DFT results

Q: What does PBE0 give for SnSiO4 [C2, No. 5]?
A: The calculated smallest direct gap is 4.960 eV.

Task: estimate the rev-vdW-DF2 result for MoWTe4 [Cm, No. 8] (under uniaxial strain of +0.8% in the [010] direction).
Answer: volume 25.7 Å³/atom

Task: estimate the PBEsol+U+SOC result for PbZnSeTe [P3m1].
Answer: calculated smallest direct gap 1.086 eV

Q: What does MACE-MPA-0+D3(BJ) (machine-learned potential) give for KLaRu2O6 [Amm2] (+4.5% biaxial strain in the (001) plane, other dimensions held) (remark: without LO-TO splitting)?
A: The highest zone-center phonon frequency is 477 cm-1.

Q: What does r²SCAN+rVV10 give for MoReS2Te2 [P3m1, No. 156]?
A: The formation energy is -0.35 eV/atom.

Task: estimate the RPBE result for TiAl2SrO6 [Imm2, No. 44] (at 3 GPa).
Answer: calculated smallest direct gap 2.135 eV

Q: What does PBE+D3(BJ) give for WVS4 [P-6m2]?
A: The density of states within about 0.2 eV of the Fermi level is 0.295 states/eV per atom, the spin polarisation near the Fermi level is -38.75 % and the largest spin moment on one atom is 0.684 μB.

Q: What does PBE+D3(BJ) give for V4S3Se2Te3 [P3m1, No. 156]?
A: The volume is 19.6 Å³/atom.

Q: What does DFT-LDA give for Mn5Se8 [C2/m, No. 12]?
A: The net magnetic moment is 0.16 μB/atom.

Q: What does MACE-MPA-0+D3(BJ) (machine-learned potential) give for Sn2SSe3 [P-3m1, No. 164] (under uniaxial strain of -1% in the [1-100] direction)?
A: The volume is 24.8 Å³/atom.

Task: estimate the PBE+U result for CrCsSe2O6 [P6_3mc, No. 186].
Answer: net magnetic moment 0.30 μB/atom

Task: estimate the PBE0@PBE result for a sheet of SnSb2Te4 (+6% uniaxial strain in its plane, at right angles to a shortest lattice vector, other dimensions held).
Answer: electron affinity 4.42 eV

Task: estimate the r2SCAN meta-GGA result for Ru2NbZrSi2 [Pm, No. 6] (at 8 GPa).
Answer: density of states within about 0.4 eV of the Fermi level 0.557 states/eV per atom

Q: What does LAK give for TiLaO2Te [P4/mmm, No. 123] (remark: doubtful)?
A: The net magnetic moment is 0.11 μB/atom.

Q: What does r²SCAN+D3(BJ) give for MoZrN2 [P-3m1, No. 164] ((11-20) in-plane biaxial strain of -1.5%)?
A: The volume is 10.8 Å³/atom.

Task: estimate the GFN1-xTB (tight binding) result for NbSSe [R3m, No. 160] ((0001) in-plane biaxial strain of +1.6%).
Answer: density of states within about 0.2 eV of the Fermi level 1.492 states/eV per atom, mean Fermi velocity 1.096 10⁵ m/s, energy relative to the unstrained cell 3.398 meV/atom and mean in-plane stress, positive in tension 1.778 GPa

Task: estimate the HSE06@PBE result for InGaN2 [R3m] (at 1 GPa).
Answer: calculated smallest direct gap 1.203 eV
As measured, In0.5Ga0.5N (alloy, wurtzite, P63mc) has a band gap of 1.75 eV (film, 295 K, optical absorption).

Task: estimate the PBEsol+D3 result for AlIn2N3 [P3m1, No. 156].
Answer: mean electron effective mass 0.08 m_e

Task: estimate the DFT (PBE) result for AlGaAs2 [Cm, No. 8] (P1 ordered phase).
Answer: formation energy -0.42 eV/atom

Q: What does DFT (PBE) give for AlScBi2O6 [P4/mmm, No. 123] (remark: doubtful: it includes the strain energy of another functional's geometry)?
A: The formation energy is -1.90 eV/atom.

Q: What does r²SCAN+rVV10 give for a sheet of LiAlI4?
A: The electron affinity is 4.24 eV.

Q: What does DFT-LDA give for WMoSi4 [P2] (-1.5% biaxial strain in the (001) plane) (remark: doubtful: it includes the strain energy of another functional's geometry)?
A: The energy relative to the unstrained cell is 3.403 meV/atom.

Q: What does DFT (PBE) give for HfS2 [Fd-3m] (-2% biaxial strain in the (111) plane)?
A: The mean electron effective mass is 0.29 m_e.

Task: estimate the PET-MAD-S 1.6 (machine-learned potential) result for Zn2SeTe [R3m, No. 160] ((0001) in-plane biaxial strain of +1.2%).
Answer: volume 26.0 Å³/atom